Simulation summary

Q: What does DFT-r2SCAN give for spherocobaltite (cobaltous carbonate)?
A: The K0 is 136 GPa.
Measurements on it find a bulk modulus of 125 GPa.

Task: estimate the BLYP result for Nb3Ir (Pm-3n).
Answer: formation enthalpy -0.4 eV/atom

Q: What does revPBE give for AsK₃Nb₂Se₁₁ (Cc)?
A: The average volume per atom is 33 Å³/atom.
Measurements on AsK3Nb2Se11 (Cc) find a volume of 27.76 Å³/atom (diffraction).

Task: estimate the BEEF-vdW result for FeCr2O4 (Fd-3m).
Answer: local spin moment on Fe 3.19 μB and local spin moment on Cr 2.47 μB